Computed values

* Ba4Tl3InP4 (space group Cm): DFT (r2SCAN) (remark: without LO-TO splitting) maximum zone-center phonon frequency (no LO-TO splitting) 237 cm^-1
* SrIrF6 (space group R-3): hybrid DFT (HSE06) maximum local spin moment 0.632 μ_B
* TaTi5C3N3 (space group P4mm): DFT (r2SCAN) electron-phonon resistivity at 300 K 25.1 micro-ohm cm
* Ba3SiS5 (space group I4/mcm): DFT (r2SCAN) crystal density 4.090 g/cm^3, mean nearest-neighbour distance 2.597 Å, cell length a 8.498 Å, unit-cell parameter c 13.50 Å, S-site bond distance averaged over the first neighbor shell 2.788 Å [measured: Ba3SiS5 (Pnma): density = 4.04 g/cm³ (X-ray diffraction)]
* Sc2InGaN4 (space group Cmmm), +1.2% (100) biaxial strain: PET-MAD-S 1.6+D3(BJ) (machine-learned potential) average volume per atom 11.3 Å^3/atom
* HfIr2Ga (space group I4/mmm), -2.4% biaxial strain in the (001) plane: PET-OMat-S (machine-learned potential) average volume per atom 15.5 Å^3/atom
* SbPO4 (space group Cmcm): DFT-PBEsol (remark: without LO-TO splitting) maximum zone-center phonon frequency (no LO-TO splitting) 1033 cm^-1 [measured: SbPO4 (monoclinic layered, P21/m): highest zone-centre phonon = 1053 cm⁻¹ (powder, 300 K, Raman scattering)]
* VW2CN2 (space group Amm2): rMS-RPBEl density of states N(E) averaged over approximately EF ± 0.2 eV 0.351 states/eV per atom